GGA-PBEsol predicts that Ag-site Ni (NiAg) in Zr₆AuAg (space group Pm-3, No. 200) (1 of 4 replaced) has an electronic density of states near the Fermi level (within about 0.4 eV) of 1.109 states/eV per atom.
r2SCAN meta-GGA gives Ca-site Mn (MnCa) in rocksalt CaO (space group Fm-3m, No. 225) (1 of 16 replaced) a lattice parameter along the a axis of 4.772 Å, an average distance from the dopant site to its 6 nearest neighbors of 2.334 Å and a volumetric strain based on volume per atom of -1.440 %.
rSCAN predicts that Ti4As3 (space group I-43d) has an electronic density of states near the Fermi level (within about 0.4 eV) of 0.783 states/eV per atom.
optPBE-vdW predicts that the (100) face of TiWSi₄ (space group C2/m, No. 12) (thickness t = 13.6 Å) has a vacuum work function of 4.67 eV.
PET-OMat-S (machine-learned potential) predicts that In₅Sb₂PS₃ (space group Pmm2, No. 25) has a G_Hill of 13.09 GPa, a VRH Young's modulus of 33.86 GPa, a frequency of the highest optical mode at Γ in the computed cell of 348.1 1/cm, an alloy formation enthalpy from the Pmm2 parent compounds In₅Sb₃S₃ and In₅P₃S₃ of 14.12 meV/atom, a Hill-averaged Poisson ratio of 0.293 and a polycrystalline longitudinal sound velocity of 3.200 km/s.
GGA-PBEsol gives a neutral missing F atom (VF) (site 2 of 3) in AgHgF₆ (space group P-1, No. 2) (32-atom supercell) (remark: doubtful: the average over energy may be far from the value at the Fermi level itself, and can even change the other way) an electronic density of states near the Fermi level (within about 0.4 eV) of 0.257 states/eV per atom.
In experiments on bulk Y3Pd (Pnma), the band gap is 0 eV (metallic, no gap). GGA-PBEsol predicts that the (100) face of Y₃Pd (space group Pnma, No. 62) (thickness t = 7.0 Å) has a calculated E_gap of 0.00 eV.
r2SCAN meta-GGA gives Rh4Ni (space group R-3m) a volume of 13.2 Å³/atom.
Experiment gives Ba2LaRuO6 (P-1) an ordered moment of 1.96 μB (powder, for Ru, neutron diffraction). HISS gives Ba₂LaRuO₆ (space group P-1, No. 2) (remark: not the ground state) a calculated largest energy gap near the Fermi level of 3.192 eV, a calculated occupied-unoccupied gap of 3.192 eV and a largest single-site spin moment (m_max) of 1.976 μ_B.
PET-MAD-S 1.6 (machine-learned potential) gives Zn2SnGeAs4 (space group I-4) a volume of 23.9 Å³/atom.
BEEF-vdW gives Ni-site Ga (GaNi) in Nb₃NiS₆ (space group P6₃22, No. 182) (1 of 4 replaced) (remark: doubtful: it includes the strain energy of another functional's geometry) a substitution energy of 0.04 eV.
DFT-LDA predicts that Co₄Ga₃Ge (space group P4/mmm, No. 123) has a calculated E_gap of 0.00 eV.
HSE06 hybrid DFT gives neutral H in an interstitial position (Hᵢ) in TiNb₂WAl₁₂ (space group Cmm2, No. 35) (48-atom supercell) an electronic density of states near the Fermi level (within about 0.4 eV) of 0.126 states/eV per atom.
GGA-PBEsol gives In-site P (PIn) in CuAu-ordered CuInS₂ (1 of 8 replaced) a substitution energy of 2.52 eV.
HLE17 gives Ni-site Cd (CdNi) (site 1 of 2) in α-NiMoO₄ (1 of 4 replaced) a total spin moment per cell of 5.992 μ_B and a largest single-site spin moment (m_max) of 1.617 μ_B.
r2SCAN meta-GGA predicts that Sr₂MgS₂Br₂ (space group I4/mmm, No. 139) has a volume of 27.1 Å³/atom.
EAM (force field) predicts that Co₂NiAl₃ (space group P3m1, No. 156) (remark: without LO-TO splitting) has a highest phonon wavenumber at q = 0 (without LO–TO splitting) of 418 1/cm.
WC gives a neutral Al-on-Cu antisite (next to 6 Al and 8 Cu) in Cu4Al3 (space group R-3) (28-atom cell) an electronic density of states near the Fermi level (within about 0.4 eV) of 0.262 states/eV per atom.
MS1 predicts that the (100) face of HfO₂ (space group Pmn2₁, No. 31) (thickness t = 5.1 Å) (remark: doubtful: it includes the strain energy of another functional's geometry) has a surface energy σ of 1.90 J/m².
HSE06 hybrid DFT predicts that Zn substituting for Pt (next to 4 Mn and 8 Pt) in YMnPt6 (space group P4/mmm) (1 in 24) has a substitution energy of -0.74 eV.
When La2MnNiO6 (P21/c) is measured, the saturation moment per atom is 0.425 μB (B-site ordered monoclinic double perovskite, ceramic, 10 K, SQUID-VSM magnetometry). r2SCAN+rVV10 gives double perovskite La₂MnNiO₆ (space group P2₁/c, No. 14) a magnetic moment per atom of 0.50 μB per atom.
HSE06 hybrid DFT predicts that a neutral N antisite on the C site (NC) in HfZr₃CN₃ (space group Pm-3m, No. 221) (32-atom supercell) has an electronic density of states near the Fermi level (within about 0.4 eV) of 0.265 states/eV per atom.
MACE-MPA-0 (machine-learned potential) gives a neutral Zr-on-Hf antisite in HfZrO4 (space group I41md) (24-atom cell, from the pure elements) a defect formation energy of 0.60 eV.
HSE06 hybrid DFT gives the (001) face of SrCuO₄ (space group P-1, No. 2) (thickness t = 6.1 Å) an E_vac − E_CBM of 5.18 eV.
r2SCAN+rVV10 predicts that Co-site Zn (ZnCo) (5-fold site) in YCo₂Ge₂ (space group Cmme, No. 67) (1 of 12 replaced) has a substitution energy of 0.05 eV.
vdW-DF2 gives the (001) face of AuAg₆Zn₂ (space group C2/m, No. 12) (thickness t = 9.5 Å) an electronic density of states near the Fermi level (within about 0.2 eV) of 0.277 states/eV per atom.
r2SCANh predicts that BiSbIn₆S₁₂ (space group Pm, No. 6) has a calculated E_gap of 2.42 eV.
BLYP predicts that Sr₂Ni₆Sn (space group C2/m, No. 12) has an E_f of -0.05 eV per atom.
r2SCAN meta-GGA predicts that LaPtSbO₆ (space group P312, No. 149) has an E_f of -1.96 eV per atom.
r2SCAN meta-GGA gives a neutral P vacancy in InAl2NP2 (space group Imm2) (30-atom cell) a total spin moment per cell of 1 μ_B and a largest single-site spin moment (m_max) of 0.107 μ_B.
BEEF-vdW predicts that the (010) face of In₅NP₂As₂ (space group Cm, No. 8) (thickness t = 8.2 Å) has an ionization potential (IP) of 5.34 eV.
AM05 gives As-site Re (ReAs) in Ag₃AsS₄ (space group Pmn2₁, No. 31) (1 of 4 replaced) (remark: doubtful) a calculated largest energy gap near the Fermi level of 0.613 eV.